Calculated properties

## LiIrIn2 [Fm-3m]
DFT-PBE results
bulk modulus: 104 GPa

## Ga1 Ni3 [#221]
r²SCAN+rVV10 results
bulk modulus: 206 GPa

## ilmenite NaSbO3 [R-3]
DFT-PBE results
density: 4.703 g/cm³
mean distance to the nearest neighbour: 2.081 Å
lattice constant a: 5.385 Å
lattice constant c: 16.26 Å
mean distance from the Na site to its 3 nearest neighbours: 2.346 Å
expt.: density 4.82 g/cm³ (brizziite, specific gravity), a = 5.33, c = 15.98 Å (E2_2 (ilmenite type))

## FeIr2Ni4Ge [P4/mmm], -0.5% biaxial strain in the (100) plane
DFT-PBE results
lattice constant c: 3.743 Å
density: 12.58 g/cm³
mean distance to the nearest neighbour: 2.528 Å
shortest distance from Fe to its first shell of neighbours: 2.556 Å
longest distance from Fe to its first shell of neighbours: 2.579 Å
strain normal to the (100) plane: 0.379 %

## Mg1 O7 Si2 Sn1 [#5]
DFT (r2SCAN) results
volume: 11.3 Å³ per atom

## Br5 Cd1 Cl1 Cs2 Sn1 [#38]
DFT-PBEsol results
longest distance from Cl to its first shell of neighbours: 2.730 Å

## La1 Rb1 S2 [#166], uniaxial strain ε = +1.6% along [0001]
DFT-PBEsol results
volume: 30.0 Å³ per atom
expt.: unstrained La1 Rb1 S2 (R-3m): volume 30.54 Å³/atom (293 K, diffraction)

## Zr2Fe3Ga [P63/mmc]
DFT-PBEsol results
net magnetic moment: 0.58 μB per atom